Computed values

| crystal | space group | system | functional | remark | result | expt. |
|---|---|---|---|---|---|---|
| C40 niobium disilicide | No. 180 | (0001) slab, slab thickness = 6.6 Å | GGA-PBE | - | density of states within about 0.2 eV of the Fermi level 0.931 states/eV per atom | - |
| C1 N2 Ti2 V1 | No. 164 | - | PET-OMAD-S (machine-learned potential) | - | bulk modulus 279 GPa | - |
| Ga2AlAs3 | Imm2 | (010) surface, 12.1 Å film | GGA-PBEsol | - | surface energy 0.67 J/m² | - |
| bcc elemental antimony | - | - | PET-OMat-S (machine-learned potential) | - | volume 27.3 Å³ per atom | Sb (R-3m): volume = 30.20 Å³/atom (diffraction) |
| copper zinc tin sulfide (Cu$_{2}$ZnSnS$_{4}$) | No. 82 | Sb$_\text{Zn}$ defect, biaxial ε$_{∥}$ = -1.6% on (001), doping level 1/4 | GGA-PBEsol | - | lattice constant a 5.297 Å; lattice constant c 11.23 Å; mean distance from the doped site to its 4 nearest neighbours 2.632 Å; change in volume per atom 2.240 % | - |
| FeB-type HfSi | Pnma | (100) surface, 13.6 Å film | PET-MAD-S 1.6 (machine-learned potential) | - | surface energy 2.75 J/m² | - |
| 1T-platinum(IV) selenide | No. 164 | at a (0001) biaxial strain of +1.5% | GFN1-xTB (tight binding) | doubtful: the average over energy may be far from the value at the Fermi level itself, and can even change the other way | density of states within about 0.4 eV of the Fermi level 0.418 states/eV per atom | - |
| CoPtNi | I4mm | (110) surface, 3.7 Å film | r²SCAN | - | density of states within about 0.2 eV of the Fermi level 1.014 states/eV per atom; spin polarisation near the Fermi level -67.70 %; largest spin moment on one atom 2.163 μB | - |
| Cr1 Ge3 La1 | No. 194 | Sr$_\text{La}$ defect, with 25% strontium | r²SCAN | - | density of states within about 0.4 eV of the Fermi level 0.304 states/eV per atom; spin polarisation near the Fermi level 15.01 %; net spin moment of the cell 7.263 μB; largest spin moment on one atom 2.432 μB | - |
| rutile TiO2 | P42/mnm | (101) surface, 10.0 Å film | GGA-PBE | - | electron affinity 4.58 eV | TiO2 (rutile, P42/mnm): electron affinity = 4 eV (single crystal, vacuum-reduced n-type, derived using Au work function 4.9 eV, Au Schottky barrier height) |
| ordered In$_{0.8}$Ga$_{0.2}$As$_{0.4}$Sb$_{0.6}$ | No. 8 | - | PBE+D3 | - | energy of formation -0.18 eV per atom | - |
| Al1 Ga1 In1 O6 Sc1 | No. 146 | - | MACE-MPA-0 (machine-learned potential) | - | bulk modulus 183 GPa | - |
| titanium monoaluminide (TiAl) | No. 187 | - | GGA-PBEsol | - | energy of formation -0.26 eV per atom | TiAl (P4/mmm): formation enthalpy = -73 kJ/mol, or -0.3783 eV/atom (from fcc Al and alpha-Ti) |
| Hf1 O4 Sn1 | No. 65 | In$_\text{Sn}$ defect, in-plane biaxial strain of +3%, (001)-oriented ({001} in the tetragonal setting), 1 of 4 sites doped | GGA-PBEsol | - | calculated widest gap near the Fermi level 2.339 eV; calculated gap between filled and empty levels 0.000 eV | - |
| ordered GaAs$_{0.5}$Sb$_{0.5}$ | No. 156 | - | r²SCAN | - | lattice constant a 4.163 Å; lattice constant c 6.876 Å | - |
| Na2Bi2SO3 | Imm2 | - | r²SCAN | doubtful: the cell and its end members may not have kept one structure | energy of mixing from NaBiS2 and NaBiO2 in the I41/amd structure 81.01 meV/atom | - |
| Lu1 N2 Ti1 | No. 123 | (110) slab, slab thickness = 4.5 Å | GGA-PBE | - | surface energy 1.07 J/m² | - |
| Fe4 Mn1 Ni8 Pd1 Pt2 | No. 42 | - | LDA | doubtful: it includes the strain energy of another functional's geometry | energy of mixing from Fe2PdPtNi4 and Fe2MnPtNi4 in the Pmm2 structure 6.653 meV/atom | - |
| Fe2 K1 S3 | No. 63 | (110) slab, slab thickness = 20.0 Å | GGA-PBEsol | doubtful | mean distance to the nearest neighbour 2.285 Å; distance between the film's outermost nuclei 18.61 Å; shortest distance between two atoms 2.090 Å | - |
| ordered Si$_{0.25}$Ge$_{0.75}$C | No. 221 | - | GGA-PBE | - | volume 10.0 Å³ per atom | - |
| Mn2AlSb | P21 | - | SevenNet-0 (machine-learned potential) | without LO-TO splitting | top optical phonon 351 cm⁻¹ | - |
| monostrontium ruthenate (SrRuO$_{3}$) | No. 74 | - | r²SCAN | - | density of states within about 0.4 eV of the Fermi level 0.271 states/eV per atom; spin polarisation near the Fermi level -83.81 %; largest spin moment on one atom 1.120 μB | SrRuO3 (Pnma): ordered moment = 1.4 μB (for Ru, neutron powder diffraction) |
| Al5 As6 Ga1 | No. 156 | In$_\text{Al}$ defect (site 4 of 5), 1/15 substitution | vdW-DF | doubtful: it includes the strain energy of another functional's geometry | substitution energy 0.88 eV | - |
| gold (Au) | No. 225 | - | PET-OMAD-S (machine-learned potential) | - | shear modulus (Hill average) 17.57 GPa; Young's modulus (Hill average) 50.86 GPa; elastic constant C11 176.6 GPa; elastic constant C12 152.9 GPa; elastic constant C44 22.94 GPa | shear modulus = 28 GPa (fcc, 293 K), Young's modulus = 80 GPa (fcc, 293 K), C11 = 186 GPa (fcc), C12 = 157 GPa (single crystal, 298 K, adiabatic), C44 = 42 GPa (fcc) |
| ordered Sc$_{0.5}$Ga$_{0.5}$N | No. 166 | (10$\bar{1}$0) slab, slab thickness = 3.6 Å | r²SCAN | - | electron affinity 3.28 eV | - |
| MnCoF4 | Cmm2 | O substituting for F (next to 2 Co and 1 Mn), 1 in 16 | GGA-PBE | - | net spin moment of the cell 1 μB; largest spin moment on one atom 4.539 μB | - |
| BC8 carbon | - | (001) slab, slab thickness 4.5 Å, H-passivated | LDA | doubtful | calculated band gap 4.33 eV | bulk C (phase not stated): band gap = 5.5 eV (293 K, insulating carbon) |
| As1 I1 Ir1 | No. 156 | ultrathin sheet, thickness of 2 layers | optB88-vdW | doubtful | work function 4.43 eV | - |
| Pb2SSe | R-3m | - | HSE03 | - | calculated widest gap near the Fermi level 0.802 eV; calculated gap between filled and empty levels 0.802 eV | PbS0.5Se0.5 (alloy, Fm-3m): band gap = 0.33 eV (300 K) |
| hcp cadmium metal | - | (10$\bar{1}$0) slab, slab thickness = 12.7 Å | WC | - | density of states within about 0.4 eV of the Fermi level 0.310 states/eV per atom | - |
| SnGeSe2 | Pmc21 | sheet, 2 layers | LDA | doubtful | electron affinity 4.37 eV | - |
| Zn2GaAl3O8 | R-3m | - | SevenNet-0 (machine-learned potential) | - | energy of formation -2.44 eV per atom | - |